DFT results

DFT-r2SCAN predicts that La3GdO in Pm-3m has a volume of 28 Å³/atom.
DFT-r2SCAN predicts that sodium metaniobate in Pnma, #62 has a volume of 12 Å³/atom. In the lab, NaNbO3 (Pbcm) shows a volume of 11.88 Å³/atom (diffraction).
r²SCAN+rVV10 predicts that cubic perovskite barium metastannate has a volume of 14 Å³/atom. In experiments on it, the volume is 13.87 Å³/atom (diffraction).
DFT-r2SCAN gives Mg₂Ge₃O₈ in P6₃mc, #186 a volume of 10 Å³/atom.
DFT-r2SCAN gives KAgO in I4/mmm, #139 a volume of 22 Å³/atom. In experiments on it, the volume is 22.40 Å³/atom (diffraction).
DFT-r2SCAN gives WRu₃ in P-6m2, #187 a volume of 14 Å³/atom.
DFT-r2SCAN predicts that Pt₂HfIn in Fm-3m, #225 has a volume of 18 Å³/atom.
DFT-r2SCAN gives rhombohedral ferric fluoride a volume of 13 Å³/atom. In experiments on it, the volume is 12.98 Å³/atom (diffraction).
DFT-r2SCAN predicts that neodymium dioxymonocarbonate in Cmcm, #63 has a volume of 14 Å³/atom.
optB86b-vdW gives Sb₈S₃ in R-3m, #166 a volume of 28 Å³/atom.
DFT-r2SCAN gives Sc₂Si₃ in Fdd2, #43 a volume of 17 Å³/atom.
DFT-r2SCAN gives Cu3Au-type MnNi₃ a volume of 11 Å³/atom. Experimentally, it has a volume of 11.60 Å³/atom (diffraction).
DFT-r2SCAN predicts that BaInAlTe₄ in P4/nbm, #125 has a volume of 38 Å³/atom.
DFT-HSE06 predicts that InAsTe3 in P21/m has a volume of 44 Å³/atom.
DFT-HSE06 gives scandium sesquitelluride in Immm, #71 a volume of 31 Å³/atom. In the lab, Sc2Te3 (Fddd) shows a volume of 29.41 Å³/atom (298 K, diffraction).
DFT-r2SCAN predicts that CeTa₂O₆ in P4/mmm, #123 has a volume of 14 Å³/atom.
DFT-r2SCAN predicts that BaMg₃GeN₄ in Cm, #8 has a volume of 14 Å³/atom.
DFT-r2SCAN gives TmPdZn in P-62m a volume of 19 Å³/atom.
DFT-r2SCAN predicts that Ti3Mn in Fm-3m has a volume of 17 Å³/atom.
DFT-HSE06 gives 1:2 ordered perovskite barium zinc tantalum oxide a volume of 14 Å³/atom.
DFT-r2SCAN gives Zr₃GaC in Pm-3m, #221 a volume of 18 Å³/atom.
r²SCAN+U gives Ca₂GeVO₆ in P2₁/c, #14 a volume of 11 Å³/atom.
DFT-r2SCAN predicts that Zr₄NiGe in P4/mcc, #124 has a volume of 19 Å³/atom.
r²SCAN+rVV10 gives CuIn2AsTe2 in Cm a volume of 29 Å³/atom.
DFT-r2SCAN predicts that CuHg₂BS₄ in I-4, #82 has a volume of 19 Å³/atom.
DFT-r2SCAN gives Heusler Co₂MnGe a volume of 11 Å³/atom.
DFT-r2SCAN predicts that Cr₅Se₆S₂ in P-3m1, #164 has a volume of 20 Å³/atom.
r²SCAN+rVV10 predicts that LaPd₂GeSb in P4/nmm, #129 has a volume of 21 Å³/atom.
optB86b-vdW predicts that Y₆C₂N in C2/m, #12 has a volume of 22 Å³/atom.
DFT-r2SCAN gives TaNb₂C₂ in C2/c, #15 a volume of 13 Å³/atom.
r²SCANh gives BaSrFe4O8 in P-31m a volume of 15 Å³/atom. When it is measured, the volume is 14.62 Å³/atom (diffraction).
DFT-r2SCAN gives CaPr₂Si₂ in P4/mbm, #127 a volume of 27 Å³/atom.